First-principles data

formula & space group & system & functional & remark & result & observed \\
\hline
Zn$_{4}$MgO$_{5}$ & C2/m & - & r2SCAN+D4 & doubtful & directional harmonic mean hole mass ⟨1/m$_{h}$*⟩⁻¹ 0.887 m_e & - \\
L12 Pd3Fe & Pm-3m & - & PBEsol & - & DOS within ~0.2 eV of E$_{F}$ 0.903 states/eV per atom; average band velocity magnitude at E$_{F}$ 3.009 10⁵ m/s; spin polarization around the Fermi energy -45.99 %; shear modulus (VRH average) 79.08 GPa; modulus of elasticity (Hill average) 209.6 GPa; elastic stiffness constant C$_{11}$ 265.0 GPa & C11 206 GPa (L12 ordered (Cu3Au type), 80 K) \\
tetragonal silver thiogallate & - & - & r2SCAN & - & V/N 21 Å³ per atom & volume 21.30 Å³/atom (diffraction) \\
CuAl$_{2}$ & I4/mmm & at 9 GPa & PBEsol & - & V/N 13 Å³ per atom & CuAl2 (I4/mcm) at ambient pressure: volume 14.96 Å³/atom (diffraction) \\
NbTiO$_{4}$ & I-4m2 & at 2.5 GPa & PBEsol & - & dilatation ΔV/V -1.814 % & - \\
CsScI4 & Cmmm & - & PET-MAD-S 1.6 (machine-learned potential) & - & V/N 50 Å³ per atom & - \\
TaRuCuCo & Pmmm & at 7.5 GPa & vdW-DF-cx & - & V/N 13 Å³ per atom & - \\
Hg$_{2}$ZnCdTe$_{4}$ & P-42m & +3% uniaxial strain along [001] & PBEsol & - & V/N 33 Å³ per atom & - \\
Ga2AlAs3 & I-4m2 & +2% biaxial strain in the (001) plane & PBE & - & a-axis lattice constant 4.148 Å; lattice constant c 16.88 Å; crystal density 4.475 g/cm³; average nearest-neighbor distance 2.503 Å; shortest As nearest-neighbour distance 2.498 Å; largest As–ligand distance in the first coordination shell 2.512 Å & - \\
ZrRbCsF$_{6}$ & P3m1 & - & HSE06 & - & calculated electronic band gap 9.2 eV & - \\
SnO & - & sheet, +1% uniaxial strain along a shortest lattice vector & PBEsol & - & IP 5.5 eV & - \\
Si$_{3}$C$_{2}$Ge & P3m1 & - & r2SCAN & doubtful: it includes the strain energy of another functional's geometry & heat of formation 0.2 eV atom⁻¹ & - \\
Zn$_{3}$CdSTe$_{3}$ & Pmm2 & - & PBE & - & V/N 28 Å³ per atom & - \\
Si$_{3}$Ge$_{3}$N$_{8}$ & R3 & +4.5% uniaxial strain along [0001] & PBEsol & - & V/N 11 Å³ per atom & - \\
HfZr2Ta3N6 & Pmm2 & - & r2SCAN+SOC & - & DOS within ~0.4 eV of E$_{F}$ 0.353 states/eV per atom & - \\
AuCa$_{2}$As & Fm-3m & +3% biaxial strain in the (110) plane & CHGNet 0.3.0 (machine-learned potential) & - & strain energy 5.454 meV/atom; mean biaxial stress (tension positive) 1.131 GPa & - \\
Nb$_{4}$TaP$_{5}$ & P-6m2 & - & HSEsol & doubtful: the step to a band edge, which was taken from another method's bands, may not hold here & calculated electronic band gap 0.0 eV & - \\
Ga$_{3}$InAs$_{2}$Sb$_{2}$ & P3m1 & - & PET-MAD-S 1.6 (machine-learned potential) & - & V/N 27 Å³ per atom & - \\
NaLaHf2O6 & P4/mmm & - & WC & - & electron effective mass m* 0.58 m_e & - \\
LaLuO3 & P3m1 & - & PBEsol & - & lowest optical phonon frequency at Γ (imaginary shown as negative) 99.60 cm^-1; one-third of the trace of the high-frequency dielectric tensor 4.774; n$_{∞}$ (orientational average) 2.185; Δn (n$_{e}$ − n$_{o}$) -0.032 & - \\
SnTl$_{2}$Te$_{3}$ & C2/m & +1.2% biaxial strain in the (001) plane & rev-vdW-DF2 & - & V/N 36 Å³ per atom & - \\
PbSiGe$_{2}$ & R3m & on the lattice of SnSiGe2 & PBEsol+SOC & - & DOS within ~0.2 eV of E$_{F}$ 0.135 states/eV per atom & - \\
VPt3 & Pm-3m & - & LDA & doubtful: it includes the strain energy of another functional's geometry & heat of formation -0.4 eV atom⁻¹ & VPt3 (I4/mmm): formation enthalpy -110 kJ/mol (direct synthesis calorimetry at 1473 K) \\
NbVCSn & P3m1 & at 12 GPa & PBEsol & - & calculated electronic band gap 0.0 eV & - \\
Co$_{3}$IrSi$_{4}$ & R3 & - & PBEsol & - & heat of formation -0.7 eV atom⁻¹ & - \\
NaBiHf2O6 & R3 & at 4 GPa & MACE-MPA-0 (machine-learned potential) & - & V/N 13 Å³ per atom & - \\
In5GaSe5S & P3m1 & +3% uniaxial strain along [1-100] & PBE+D3(BJ) & - & a-axis lattice constant 4.056 Å; lattice constant c 24.33 Å; crystal density 5.227 g/cm³; average nearest-neighbor distance 2.618 Å; shortest Se nearest-neighbour distance 2.543 Å; largest Se–ligand distance in the first coordination shell 2.666 Å & - \\
GaLiSSe & - & 2D form & r2SCAN+D3(BJ) & doubtful: the cell's symmetry or starting geometry may have kept it from a lower structure & DOS within ~0.2 eV of E$_{F}$ 1.335 states/eV per atom & - \\
Zn$_{5}$Mg$_{3}$O$_{8}$ & P3m1 & +1.5% shear strain between [11-20] and [0001] & rigid-ion Morse (force field) & - & strain energy 0.341 meV/atom; tangential stress 0.617 GPa & - \\
NaBr & Pm-3m & on the lattice of NaCl & GW (G0W0 from PBEsol) & - & calculated electronic band gap 5.7 eV & unstrained NaBr (Fm-3m): band gap 7.7 eV (single crystal) \\
Mo$_{2}$S$_{3}$Te & P3m1 & -4.5% biaxial strain in the (0001) plane & r2SCAN+D3(BJ) & - & directional harmonic mean hole mass ⟨1/m$_{h}$*⟩⁻¹ 0.842 m_e; strain energy 68.82 meV/atom; mean biaxial stress (tension positive) -13.47 GPa & - \\
AlScN$_{2}$ & P4/mmm & - & AM05 & - & bulk modulus B$_{0}$ 223 GPa & - \\